Calculated properties

According to GGA-PBEsol, ZrNbV4 (F-43m, No. 216) (uniaxially strained by +1% along [111], zero transverse strain) has a density of states within about 0.2 eV of the Fermi energy of 1.748 states/eV per atom, a ΔE vs. the undeformed cell of 1.034 meV/atom and an applied uniaxial stress (σ > 0 for tension) of 1.845 GPa.

At the GW (G₀W₀@r2SCAN) level, RbAu2PSe4 (I222) (at 1.5 GPa) shows a calculated Eg^dir of 2.066 eV.

According to GGA-PBEsol, FrLuSe2 (R-3m) (-0.8% biaxial strain in the (10-10) plane) has a ΔE vs. the undeformed cell of 1.051 meV/atom and a mean in-plane stress σ∥ (positive = tensile) of -0.695 GPa.

At the GGA-PBEsol level, TaSiSb (P4/nmm) shows an electron-phonon resistivity at 300 K of 28 μΩ cm.

At the rVV10 level, TiZr2S2Se4 (C2/m, No. 12) (biaxially strained by +1.5% in the (010) plane) shows a cell length a of 13.84 angstrom, a unit cell dimension b of 3.694 angstrom, a lattice parameter c of 8.943 angstrom, a volumetric mass density of 4.591 g/cm³, an avg. NN distance rNN of 2.597 angstrom and a shortest bond length from Zr to its first coordination sphere of 2.571 angstrom.

At the r2SCAN meta-GGA level, Ag2In2SSe3 (C2, No. 5) shows an average electron effective mass of 0.08 m_0.

Measurements on As2Te3 (C2/m) find a volume of 28.25 Å³/atom (diffraction). According to rVV10, α-As2Te3 (C2/m) has a volume per atom of 30 Å³/atom.

At the PET-OMat-S (machine-learned potential) level, Ti6AgGa (P-6m2, No. 187) (remark: without LO-TO splitting) shows a highest-frequency Γ mode without LO–TO splitting of 255 1/cm.

According to rev-vdW-DF2, tetragonal perovskite BaPbO3 has a highest Γ-point phonon frequency of the simulation cell of 599.8 1/cm.

At the HSE06 hybrid DFT level, HfTiZnIn (P4mm, No. 99) shows a lowest ω_opt(Γ) (< 0 if imaginary) of 96.70 1/cm.

According to DFT-LDA, LaCuO2 (P63/mmc) (remark: doubtful) has a mh* (harmonic average over directions) of 1.983 m_0.

According to PBEsol+DMFT, MgSc2Pd3 (P4/mmm, No. 123) (+2.4% [110] uniaxial strain) has a calculated band gap of 0.0 eV.

According to r2SCAN meta-GGA, MnNi2Ga (P4/mmm, No. 123) (in the unit cell of MnIr2Ga) has a lowest ω_opt(Γ) (< 0 if imaginary) of 96.68 1/cm.

According to HSE06 hybrid DFT, Pb5SiC2 (R3m) has a calculated band gap of 0.0 eV.

Experiment gives unstrained FePt3 (Pm-3m) a volume of 14.42 Å³/atom (diffraction). According to MEAM (force field), L12 FePt3 (Pm-3m, No. 221) (+1.5% [110] uniaxial strain) (remark: not the ground state) has a volume per atom of 14 Å³/atom.

According to SCAN+rVV10, GeTe2 (P-3m1, No. 164) has a volume per atom of 27 Å³/atom.

According to HSE06 hybrid DFT, Cu2Te (P63/mmc, No. 194) has a calculated Eg^dir of 0.308 eV.

According to GGA-PBEsol, Ti2RuSi2 (Immm, No. 71) (biaxially strained by +0.8% in the (001) plane) has a volume per atom of 15 Å³/atom.

At the PET-MAD-S 1.6 (machine-learned potential) level, TiAg2 (P4/nmm, No. 129) (remark: without LO-TO splitting) shows a highest-frequency Γ mode without LO–TO splitting of 316 1/cm.

According to r2SCAN meta-GGA, BaWF6 (Fm-3m, No. 225) (+1% [001] uniaxial strain) (remark: without LO-TO splitting) has a highest-frequency Γ mode without LO–TO splitting of 628 1/cm.

At the HISS level, FrRbAg2Te2 (P-3m1, No. 164) shows a lowest ω_opt(Γ) (< 0 if imaginary) of 34.07 1/cm.

In experiments on Au2Mn (tetragonal, I4/mmm), the ordered moment is 3.04 μB (for Mn, 290 K). According to BEEF-vdW, Au2Mn (C2/m, No. 12) has a density of states within about 0.4 eV of the Fermi energy of 0.367 states/eV per atom, a spin polarisation of the electronic states near the Fermi level of -16.74 % and a max. atomic spin moment ms of 3.985 μB.

At the SG4 level, Ga2Al2As3Sb (C2, No. 5) (remark: without LO-TO splitting) shows a highest-frequency Γ mode without LO–TO splitting of 351 1/cm.

At the HSE06 hybrid DFT level, InYTe2 (R3m, No. 160) shows a formation enthalpy of -1.1 eV per atom.

According to GGA-PBEsol, Cd3HgSn4S4 (Cm, No. 8) (+1% [001] uniaxial strain) has a volume per atom of 24 Å³/atom.

According to optB88-vdW, V2Mo (I4/mmm, No. 139) (remark: doubtful: it includes the strain energy of another functional's geometry) has a formation enthalpy of -0.1 eV per atom.

According to HSE06 hybrid DFT, Ti2RhCuAl2 (P-6m2, No. 187) has a formation enthalpy of -0.6 eV per atom.

According to r2SCAN+D3(BJ), Mg2Ga2O5 (R3m, No. 160) has a volume per atom of 11 Å³/atom.

According to GGA-PBEsol, Cu2CdSiS2Te2 (C2) (+1% uniaxial strain along [001]) (remark: without LO-TO splitting) has a highest-frequency Γ mode without LO–TO splitting of 458 1/cm.

According to GGA-PBEsol, InAl2N3 (I-4m2, No. 119) (biaxially strained by +1% in the (001) plane) (remark: without LO-TO splitting) has a highest-frequency Γ mode without LO–TO splitting of 702 1/cm.

Experimentally, unstrained Hg2GeTe4 (I-4) has a band gap of 0.4 eV (polycrystal, Goldsmid-Sharp estimate from the measured Seebeck maximum). At the DFT-LDA level, Hg2GeTe4 (I-4, No. 82) ([001]–[100] shear strain: +1.12%) (remark: doubtful: the gap is so narrow that the bands may be crossed or inverted) shows a calculated Eg^dir of 0.054 eV.

According to GGA-PBEsol, ordered SnSe0.5S1.5 (R-3m, No. 166) (remark: doubtful) has an average electronic part of the relative permittivity of 8.021 and a polarization-averaged long-wavelength refractive index of 2.832.